When Ti10Ge5N18 (space group Cm) is calculated with r2SCAN, the ρ$_{calc}$ is 5.20 g/cm^3, the energy above the convex hull of competing phases is 88 meV per atom, the cohesive energy per atom is 5.79 eV per atom and the DOS at E$_F$ is 0.15 per eV per atom. When LaNi$_2$Ge$_2$ (space group I4/mmm, #139) is calculated with r2SCAN, the E$_f$ is -0.70 eV per atom. We ran BEEF-vdW on KBiO2 (space group C2/c) and found that its V/N is 20.8 Å3/atom. Experimentally, KBiO2 (C2/c) has a volume of 18.92 Å³/atom (diffraction). We ran RPA, on RPBE's structures on the (10-11) surface of Mo3Te4 (space group R-3) (sites: 2) and found that its adsorption energy of CO in the random phase approximation is -1.28 eV. We ran r²SCAN+rVV10 on KGdAc2O4I2 (space group P4/mmm) and found that its V/N is 24.3 Å3/atom. We ran PBEsol on AcB$_6$ (space group Pm$\bar{3}$m, #221) and found that its E$_f$ is -0.55 eV per atom. When PtGe$_2$O$_6$ (space group P4$_2$/mnm, #136) is calculated with HSE06, the calculated energy gap is 3.40 eV. When LiYAu$_4$ (space group F$\bar{4}$3m, #216) is calculated with LDA, the E$_f$ is -0.55 eV per atom. We ran r²SCAN+rVV10 on the Rb$_4$LiSc$_2$CuP$_4$ (001) surface (space group P$\bar{4}$2m, #111) and found that its ionization potential (semilocal DFT) is 1.36 eV and its semi-local DFT electron affinity (EA) is -0.18 eV. We ran r2SCAN on a neutral O vacancy in Li$_2$In$_2$W$_3$TeO$_{16}$ (space group P2, #3) and found that its M$_{tot}$(with vacancy) − M$_{tot}$(pristine) is 0.00 Bohr magnetons. When Nb$_5$Co (space group Cmmm, #65) is calculated with r2SCAN, the net magnetization is 0.00 μB/atom. When a (001) slab of As$_4$S$_4$ (arsenic(II) sulfide) (space group C2/c, #15) is calculated with r²SCAN+rVV10, the surface energy per unit area is 0.17 J/m2.